Calculated properties

[HISS] orthorhombic Ba2YInTe5 in Cmc21, on the r2SCAN+rVV10 structure: theoretical band gap E_g = 1.66 eV [observed: band gap = 1.36 eV (powder, diffuse reflectance)]
[r2SCAN+rVV10] triclinic AgBiP2S6 in P-1: theoretical band gap E_g = 1.36 eV [observed: band gap = 1.7 eV (powder, 295 K, diffuse reflectance)]
[QSGW] Pd3P2S8 in P-3m1, on the r2SCAN+rVV10 structure: theoretical band gap E_g = 3.26 eV [observed: optical gap = 2.2 eV (approximate value)]
[B3LYP] rhombohedral pentasilver orthoperiodate (Ag5IO6) in R-3c, on the r2SCAN structure: theoretical band gap E_g = 1.47 eV [observed: band gap = 1.4 eV (optical)]
[r2SCANh] rock-salt SrO in Fm-3m, on the r2SCAN structure: theoretical band gap E_g = 4.61 eV [observed: band gap = 5.8 eV]
[mTASK] 2H-zinc(II) sulfide, on the r2SCAN structure: theoretical band gap E_g = 4.13 eV [observed: band gap = 3.91 eV (2H, 2 K, gap at Gamma)]
[PBE0] Nb3Br8 in R-3m: theoretical band gap E_g = 1.91 eV [observed: optical gap = 0.37 eV (layer-dimerized low-temperature phase, single crystal, FTIR transmission spectroscopy)]
[hybrid DFT (HSE06)] cubic sodium monoxide (Na2O) in Fm-3m: theoretical band gap E_g = 3.47 eV
[hybrid DFT (HSE06)] Pb5S2I6 in C2/m: theoretical band gap E_g = 2.55 eV [observed: optical gap = 2.0 eV (approximate value, reflection spectra)]
[HISS] demicheleite-(Cl) (bismuth thiochloride), on the r2SCAN+rVV10 structure: theoretical band gap E_g = 2.84 eV [observed: band gap = 1.89 eV (SbSI type)]
[B3LYP] spinel cadmium iron oxide in Fd-3m: theoretical band gap E_g = 3.31 eV [observed: band gap = 2.3 eV (n-type electrode)]
[PBEsol with its own U and V] triclinic K2Mn(SO4)2·2H2O in P-1, on the r2SCAN+U structure: theoretical band gap E_g = 4.94 eV
[PBEsol-1/2] cubic CsPbCl3 in Pm-3m, on the r2SCAN+rVV10 structure: theoretical band gap E_g = 3.66 eV
[G₀W₀@r2SCAN, plus r2SCAN's shift by spin-orbit coupling] monoclinic KSb in P21/c, on the r2SCAN+rVV10 structure: theoretical band gap E_g = 1.52 eV [observed: band gap = 0.9 eV]
[B3LYP] hexagonal La3CuGeSe7 in P63: theoretical band gap E_g = 2.56 eV [observed: band gap = 2.0 eV (hexagonal, approximate value)]
[DD-r2SCANH with spin-orbit coupling] perite PbBiO2Cl, on the r2SCAN structure: theoretical band gap E_g = 3.54 eV [observed: optical gap = 2.45 eV (at an unstated temperature, by diffuse reflectance, on a powder)]
[r2SCAN0] PbBi2S4 in Pnma (remark: it relaxed far from the starting structure): theoretical band gap E_g = 2.27 eV
[B3LYP] triclinic cupric tungstate in P-1: theoretical band gap E_g = 3.57 eV [observed: band gap = 2.25 eV]
[evGW0] tetragonal barium tungsten oxide, on the r2SCAN structure: theoretical band gap E_g = 7.72 eV
[r2SCAN0] tetragonal Nd4InSbS9 in P43212, on the r2SCAN structure (remark: 4f levels left out): theoretical band gap E_g = 4.07 eV [observed: Nd4InSbS9 (tetragonal): band gap = 2.12 eV]
[r2SCANh] CrCl3 in C2/m, on the r2SCAN+U+rVV10 structure: theoretical band gap E_g = 3.50 eV [observed: optical gap = 3.1 eV (monoclinic layered, optical transmission)]
[TASK] monoclinic Na2In2SiS6 in Cc, on the r2SCAN structure: theoretical band gap E_g = 3.90 eV [observed: band gap = 3.27 eV (monoclinic)]
[LC-ωPBE] GdScS3 in Pnma, on the r2SCAN structure: theoretical band gap E_g = 7.60 eV [observed: band gap = 2.1 eV (optical band gap)]
[LAK] Ba6SbB3S12 in P21/c: theoretical band gap E_g = 3.03 eV